- Ga3 Rh1 [P4<sub>2</sub>/mnm]: PBEsol lattice constant a 6.468 Å, c 6.545 Å; vs experiment: a = 6.481, c = 6.527 Å (powder XRD)
- hcp Tm [P63/mmc]: r²SCAN+D4 lattice constant a 3.520 Å, c 5.649 Å; vs experiment: a = 3.537, c = 5.562 Å (hcp, 293 K)
- AlB2-type MgB2 [P6/mmm]: BLYP lattice constant a 3.083 Å, c 3.559 Å; vs experiment: a = 3.085, c = 3.521 Å (AlB2 type, 298 K)
- Br1 Cd1 Hg1 S1 [Cmmm]: revTPSS lattice constant a 9.596 Å, b-axis lattice constant 16.695 Å, c 5.474 Å
- La4FeSb2Se10 [Pbcm]: PBE lattice constant a 15.768 Å, b-axis lattice constant 7.983 Å, c 13.834 Å; vs experiment: a = 15.596, b = 7.869, c = 13.96 Å (293 K, diffraction, on the paper's own axes)
- CaC2-type lutetium dicarbide [I4/mmm]: HSE06 lattice constant a 3.576 Å, c 6.027 Å; vs experiment: a = 3.563, c = 5.964 Å (diffraction)
- Al1 Ni2 Ta1 [Fm-3m]: r2SCAN lattice constant a 5.935 Å; vs experiment: a = 5.96 Å
- V4O7 [P-1]: BEEF-vdW lattice constant a 5.577 Å, b-axis lattice constant 6.843 Å, c 7.067 Å, unit-cell parameter α 64.38 °, lattice angle β 70.61 °, interaxial angle gamma 75.23 °; vs experiment: a = 5.504 Å (four-circle X-ray diffraction, on the paper's own axes)
- NiAs-type PtSn [P63/mmc]: MS2 lattice constant a 4.153 Å, c 5.433 Å; vs experiment: a = 4.103, c = 5.428 Å (NiAs type)
- NdGaO3 [Pnma]: revPBE lattice constant a 5.665 Å, b-axis lattice constant 7.854 Å, c 5.499 Å; vs experiment: a = 5.498 Å (295 K, X-ray Bond method, on the paper's own axes)
- α-silver gallium oxide [R-3m]: r2SCAN lattice constant a 2.984 Å, c 18.626 Å; vs experiment: a = 2.991, c = 18.555 Å (3-layer polytype, powder XRD)
- Ba(IO<sub>3</sub>)<sub>2</sub>·H<sub>2</sub>O [C2/c]: MS2 lattice constant a 13.202 Å, b-axis lattice constant 8.079 Å, c 9.053 Å, lattice angle β 131.66 °; vs experiment: b = 7.981 Å (single crystal, 295 K, single-crystal X-ray diffraction, on the paper's own axes)
- cubic barium tin oxide: PBE+D3 lattice constant a 4.149 Å; vs experiment: a = 4.123 Å (powder X-ray diffraction)
- cubic Laves phase LuAl<sub>2</sub>: vdW-DF3-opt2 lattice constant a 7.699 Å; vs experiment: a = 7.742 Å (powder XRD)
- O8 Te3 Zr1 [Ia-3]: r²SCAN+rVV10 lattice constant a 11.238 Å; vs experiment: a = 11.308 Å (293 K, diffraction)
- Hg3 Se4 Tl2 [C2/c]: HSE06 lattice constant a 12.485 Å, b-axis lattice constant 6.928 Å, c 13.964 Å, lattice angle β 113.14 °